Computed values

Within r2SCAN, Hf2SiB (I41md) is found to have a volume of 14.8 Å³ per atom. Mg$_{2}$TiO$_{4}$ (magnesium orthotitanate) (Cmmm, orthorhombic) was studied in r2SCAN, where its volume equals 10.7 Å³ per atom. Within r2SCAN, Li$_{2}$Zn$_{3}$O$_{4}$ (P$\bar{4}$m2, tetragonal) is found to have a volume of 10.5 Å³ per atom. Within r2SCAN, TaV$_{2}$WB$_{2}$ (Amm2, orthorhombic) is found to have a volume of 11.7 Å³ per atom. Ta$_{8}$Ni$_{7}$B$_{6}$ (R$\bar{3}$, rhombohedral) was studied in r2SCAN, where its volume equals 12.1 Å³ per atom. Within r2SCAN, Ta$_{2}$Be$_{3}$Ge (P6$_{3}$/mmc, hexagonal) is found to have a volume of 12.2 Å³ per atom. Within r²SCAN+rVV10, Ba$_{3}$Cd$_{2}$As$_{2}$F$_{4}$ (I4/mmm, tetragonal) is found to have a volume of 22.0 Å³ per atom. ordered Na$_{1.5}$Li$_{0.5}$ZnSiS$_{4}$ (P$\bar{4}$, tetragonal) was studied in r2SCAN, where its volume equals 21.8 Å³ per atom. ordered Hf$_{0.2}$Zr$_{0.8}$Ta$_{0.4}$Nb$_{0.6}$Al$_{6}$ (I4mm, tetragonal) was studied in r2SCAN, where its volume equals 16.5 Å³ per atom. Within r2SCAN, ordered Hf$_{1.5}$Zr$_{1.5}$Os (P4/mmm, tetragonal) is found to have a volume of 20.0 Å³ per atom. Within r2SCAN, Ni (nickel) (no spin) is found to have a volume of 10.4 Å³ per atom. In experiments on Ni (Fm-3m), the volume is 10.94 Å³/atom (293 K, diffraction). Within r2SCAN, Cu$_{2}$Mg$_{11}$S$_{12}$ (P$\bar{3}$m1, trigonal) is found to have a volume of 17.4 Å³ per atom. MgHf$_{2}$N$_{2}$ (P$\bar{3}$m1, trigonal) was studied in vdW-DF-cx, where its volume equals 13.5 Å³ per atom. Within r2SCAN, LuTc$_{2}$SiC (Cmcm, orthorhombic) is found to have a volume of 14.7 Å³ per atom. Within r2SCAN, Pa$_{2}$Si (P6$_{2}$22, hexagonal) is found to have a volume of 22.4 Å³ per atom. Within r2SCAN, Mg$_{2}$Ir$_{2}$Be (P4/mbm, tetragonal) is found to have a volume of 15.1 Å³ per atom.